When AlB₂N₃ (I-4m2, tetragonal) (-0.5% biaxial strain in the (100) plane) is calculated with GLLB-SC (remark: doubtful), the mean electron mass is 0.45 electron masses.
In experiments on unstrained ZnS (P63mc), the electron mass is 0.28 m_e (experimental value quoted from Madelung's 1992 compilation). We ran PBEsol on hexagonal ZnS (-1% biaxial strain in the (11-20) plane) and found that its mean electron mass is 0.18 electron masses.
When delafossite AgInO₂ (R-3m, rhombohedral) (+1.2% biaxial strain in the (0001) plane) is calculated with PBE+D3, the mean electron mass is 0.31 electron masses.
We ran r2SCAN on LiNbO2 (P63/mmc) and found that its mean electron mass is 1.58 electron masses.
When SrCaZnN₂ (Cmcm, orthorhombic) is calculated with optB88-vdW (remark: doubtful), the mean electron mass is 0.37 electron masses.
We ran PBEsol on PbTiO₃ (P4mm, tetragonal) (at 12 GPa) (remark: doubtful) and found that its mean electron mass is 0.65 electron masses.
When spinel Mg₂SiO₄ (+2.4% uniaxial strain along [001], other dimensions held) is calculated with WC, the mean electron mass is 0.37 electron masses.
When zinc-blende HfC (F-43m) is calculated with vdW-DF-cx (remark: doubtful: the gap is so narrow that the bands may be inverted), the mean electron mass is 0.51 electron masses.
Measurements on CdS (P63mc) find an electron mass of 0.2 m_e (0 K). We ran PBE on cubic CdS (F-43m, cubic) and found that its mean electron mass is 0.12 electron masses.
Experimentally, GaP (F-43m) has an electron mass of 0.25 m_e (n-type, cyclotron mass, B along [100], pulsed-field cyclotron resonance). We ran GLLB-SC on zinc-blende GaP (F-43m) (at 0.5 GPa) and found that its mean electron mass is 0.32 electron masses.
Experimentally, unstrained ZnO (P63mc) has an electron mass of 0.23 m_e (single crystal, bare mass, nearly isotropic, cyclotron resonance). When wurtzite ZnO (P6₃mc, hexagonal) (+2.25% biaxial strain in the (0001) plane, other dimensions held) is calculated with PW91, the mean electron mass is 0.14 electron masses.
We ran r2SCAN on calcite-type ScBO3 (R-3c) and found that its mean electron mass is 1.46 electron masses.
We ran optB86b-vdW on ordered In₀.₅Sc₀.₅N (R3m, rhombohedral) and found that its mean electron mass is 0.21 electron masses.
When ordered Ga₀.₅Al₀.₅P (P-4m2, tetragonal) (+1.2% biaxial strain in the (110) plane) is calculated with PBEsol, the mean electron mass is 0.35 electron masses.
When NaNCO (R3m) (+1% biaxial strain in the (0001) plane) is calculated with PBE, the mean electron mass is 0.65 electron masses.
We ran PBEsol on NaCl-type NaBr and found that its mean electron mass is 0.31 electron masses.
We ran TASK on Zn2STe (P-4m2) (+3.6% biaxial strain in the (001) plane, other dimensions held) and found that its mean electron mass is 0.20 electron masses.
We ran PBEsol on Ruddlesden-Popper Ba₂SnO₄ (I4/mmm, tetragonal) (+0.8% uniaxial strain along [001]) and found that its mean electron mass is 0.38 electron masses.
When MgZnSe2 (R-3m) is calculated with GLLB-SC, the mean electron mass is 0.25 electron masses.
We ran revPBE on rocksalt BaS (+0.75% biaxial strain in the (111) plane) and found that its mean electron mass is 0.46 electron masses.
We ran PBEsol on ordered In₀.₂₅Al₀.₇₅Sb (R3m, rhombohedral) (remark: doubtful) and found that its mean electron mass is 0.06 electron masses.
When ceria (CeO₂) (Fm-3m, cubic) is calculated with MS2 (remark: doubtful), the mean electron mass is 3.16 electron masses.
When marcasite-type OsP₂ is calculated with PBEsol, the mean electron mass is 0.74 electron masses.
When ordered Mg₀.₅Zn₀.₅O (P3m1, trigonal) (+1.5% uniaxial strain along [0001]) is calculated with LDA, the mean electron mass is 0.25 electron masses.
We ran non-SCC DFTB (tight binding) on BN (F-43m) (-1% biaxial strain in the (111) plane) and found that its mean electron mass is 0.50 electron masses.
When ordered Mg₀.₅Hg₀.₅S (P-4m2, tetragonal) (-1% biaxial strain in the (001) plane) is calculated with PBE, the mean electron mass is 0.15 electron masses.
We ran PBEsol on HfSiC₂ (P3m1, trigonal) and found that its mean electron mass is 0.34 electron masses.
As measured, unstrained CdTe (zincblende, F-43m) has an electron mass of 0.1 m_e (300 K). We ran PBEsol on zinc-blende CdTe (F-43m) (-1.5% uniaxial strain along [001]) and found that its mean electron mass is 0.05 electron masses.
We ran PW91 on SiS₂ (P3₂21, trigonal) and found that its mean electron mass is 0.49 electron masses.
When AlBP₂ (P-4m2, tetragonal) (on the lattice of GaBP2) is calculated with r2SCAN (remark: doubtful), the mean electron mass is 0.40 electron masses.
When YGaN₂ (P-4m2, tetragonal) is calculated with PBE, the mean electron mass is 0.22 electron masses.
We ran r2SCAN on PbSb2O6 (P-31m) and found that its mean electron mass is 0.41 electron masses.